Computed values

* monoclinic ordered Zr₀.₅Ti₀.₅O₂ [C2/m], +0.75% (010) biaxial strain: r²SCAN volume 13.5 Å³/atom
* MnP-type NiSi [Pnma], -1% biaxial strain in the (001) plane: r²SCAN volume 11.8 Å³/atom; vs experiment: unstrained NiSi (Pnma): volume 12.15 Å³/atom (diffraction)
* CuAu-type In₀.₅Ga₀.₅P: GGA-PBE volume 23.5 Å³/atom
* Ti3Ta2Al11 [P4mm]: GGA-PBEsol volume 15.6 Å³/atom